DFT results

In1 S2 Sb1 in R-3m, no. 166
functional: RPBE
remark: doubtful: it includes the strain energy of another functional's geometry
formation enthalpy: -0.2 eV atom⁻¹

simple cubic elemental tin
functional: PET-OMAD-S (machine-learned potential)
bulk modulus: 50 GPa
experiment: Sn (I41/amd): bulk modulus = 52 GPa (commercial purity)

corrosive sublimate, nanosheet
functional: r²SCAN
CBM depth below vacuum: 5.1 eV

Ni1 Pd1 Rh4 S8 in F-43m, no. 216, at 6 GPa
functional: PBEsol
calculated band gap: 0.0 eV

beta-tin germanium in I4<sub>1</sub>/amd, no. 141
functional: r²SCAN
mean atomic volume: 19 Å³/atom
experiment: Ge (Fd-3m): volume = 22.63 Å³/atom (298 K, diffraction)

C2 Sn1 Ti1 in R-3m, no. 166
functional: SevenNet-l3i5 (machine-learned potential)
bulk modulus: 226 GPa

Al2 As2 Ga1 P1 in P3m1, no. 156, +0.75% strain applied along the [0001] axis
functional: PBE
remark: doubtful
one-third of the trace of the high-frequency dielectric tensor: 10.31
n<sub>avg</sub> (long-wavelength limit, mean over directions): 3.210

tantalum(IV) selenide, nanosheet
functional: WC
DOS within ~0.2 eV of E<sub>F</sub>: 0.793 states/eV per atom

Al1 Ga5 N4 P2 in P3m1, no. 156
functional: PBEsol
DOS within ~0.4 eV of E<sub>F</sub>: 0.066 states/eV per atom

N8 Nb7 Ta1 in Pmm2, no. 25, +4.5% strain applied along the [010] axis
functional: PBEsol
mean atomic volume: 11 Å³/atom

Ba2 Hf1 O6 Zr1 in P4/mmm, no. 123
functional: PBEsol
mean atomic volume: 14 Å³/atom

EuPbS2 in R-3m, -4.5% biaxial strain in the (0001) plane
functional: PBE
remark: doubtful: the gap is so narrow that the bands may be crossed or inverted
calculated band gap: 0.1 eV

Al1 Ga1 N2 in P3m1, no. 156, -2.25% strain applied along the [11-20] axis
functional: GW (G0W0@PBE)
calculated band gap: 4.4 eV

γ-titanium monoaluminide
functional: PBEsol
bulk modulus: 121 GPa
experiment: TiAl (γ, P4/mmm): bulk modulus = 110 GPa (298 K)

Cd2 O8 S1 Se1 in Amm2, no. 38
functional: PBEsol
m<sub>e</sub>*: 0.40 m0

Mg1 O6 Sn5 in P4mm, no. 99, biaxially strained by +1.6% in the (001) plane, cell otherwise fixed
functional: PBE+D3(BJ)
m<sub>e</sub>*: 0.36 m0

Se6 Sr2 Ta1 Ti1 in P4/mmm, no. 123
functional: PBE
mean atomic volume: 26 Å³/atom

Mg1 O2 Zn1 in R3m, no. 160, biaxial ε<sub>∥</sub> = -0.8%, (0001) plane
functional: PBEsol
total energy per atom referenced to zero strain: 1.335 meV per atom
avg. in-plane stress (+ = tension): -2.077 GPa

Ge2 S1 Se1 in P2<sub>1</sub>/m, no. 11, [100] axis strained by -2.4%, remaining dimensions unchanged
functional: PW91
calculated lowest direct bandgap: 0.966 eV
experiment: unstrained Ge2 S1 Se1 (alloy, Pnma): smallest direct gap = 1.38 eV (polarised absorption and photoreflectance)

Ga1 In3 P4 in I422, no. 97
functional: PBEsol
mean atomic volume: 19 Å³/atom

Ga1 N2 Sc1 in P4/mmm, no. 123
functional: PBEsol
bulk modulus: 208 GPa

MgO in F-43m
functional: PET-MAD-S 1.6 (machine-learned potential)
mean atomic volume: 12 Å³/atom
experiment: MgO (Fm-3m): volume = 9.44 Å³/atom (diffraction)

Hg3 Mg1 S3 Se1 in Pm, no. 6, biaxial ε<sub>∥</sub> = -2%, (001) plane
functional: SevenNet-0 (machine-learned potential)
total energy per atom referenced to zero strain: 4.032 meV per atom
avg. in-plane stress (+ = tension): -1.204 GPa

Bi4 I1 O4 P1 in C2/m, no. 12, biaxial ε<sub>∥</sub> = -0.75%, (001) plane
functional: PBEsol
mean atomic volume: 19 Å³/atom